Simulation summary

Within PET-OMat-S (machine-learned potential), NbPtTi2 [Fm-3m] is found to have a longitudinal speed of sound in a polycrystal of 5.029 km/s, a transverse speed of sound in a polycrystal of 2.515 km/s and an elastic Debye temperature of 332.5 K.
high-temperature trivanadium pentoxide [C2/c] was studied in DFT-LDA, where its density of states within about 0.4 eV of the Fermi level equals 0.690 states/eV per atom, its spin polarisation near the Fermi level equals 69.02 % and its largest spin moment on one atom equals 1.544 μB. When V3O5 (P2/c) is measured, the ordered moment is 1.05 μB (for V, 1.5 K, neutron powder diffraction).
CuPt-ordered GaP0.5As0.5 (+1.6% uniaxial strain parallel to [0001]) was studied in GFN1-xTB (tight binding), where its energy relative to the unstrained cell equals 1.942 meV/atom and its uniaxial stress, positive in tension equals 1.676 GPa.
CdGa2O6Zn2 [R3m] was studied in DFT (PBEsol) (remark: doubtful: it includes the strain energy of another functional's geometry), where its formation energy equals -1.55 eV/atom.
Within SevenNet-l3i5 (machine-learned potential), IrRu [P4/mmm] is found to have a lowest optical phonon at the zone centre (negative if imaginary) of 111.4 cm⁻¹.
IrLi3N [Pm-3m] was studied in DFT (PBEsol), where its net magnetic moment equals 0.26 μB/atom.
Be3MgS2Te2 [R3m] was studied in DFT (PBE), where its static dielectric constant equals 8.8.
Within SevenNet-0 (machine-learned potential), C3Nb2Ta [P-3m1] is found to have a lowest optical phonon at the zone centre (negative if imaginary) of 83.43 cm⁻¹.
Within r2SCAN meta-GGA, Fe6NiPd [P4/mmm] is found to have a density of states within about 0.2 eV of the Fermi level of 0.666 states/eV per atom, a spin polarisation near the Fermi level of -62.68 % and a largest spin moment on one atom of 2.972 μB.
Within PET-MAD-S 1.6 (machine-learned potential), Al3BGa5N12Sc3 [P31m] (-1% isotropic strain within the (10-10) plane) is found to have a volume of 11.2 Å³/atom.
HfNbO8Ti2 [Cmm2] (+4.5% shear deformation between [100] and [001]) was studied in DFT (PBEsol), where its net magnetic moment equals 0.07 μB/atom.
BrNaO6Sr2 [Fm-3m] was studied in HSE06@PBE, where its calculated smallest direct gap equals 2.872 eV.
Within DFT-LDA, PbSe2Sn [Pmmm] (at the lattice parameters of PbSnS2) is found to have a calculated band gap of 0.00 eV.
Within PBE+D3(BJ), S2Se2TiW [P-6m2] is found to have a density of 6.580 g/cm³, a mean distance to the nearest neighbour of 2.477 Å, a lattice constant a of 3.271 Å, a lattice constant c of 12.36 Å and a mean distance from the Ti site to its 6 nearest neighbours of 2.520 Å.
TmZn [Pm-3m] was studied in RPBE, where its density of states within about 0.2 eV of the Fermi level equals 3.549 states/eV per atom, its mean Fermi velocity equals 0.861 10⁵ m/s, its spin polarisation near the Fermi level equals -80.65 % and its largest spin moment on one atom equals 1.575 μB.
Al2BiLaO6 [R32] was studied in SCAN, where its calculated smallest direct gap equals 3.003 eV.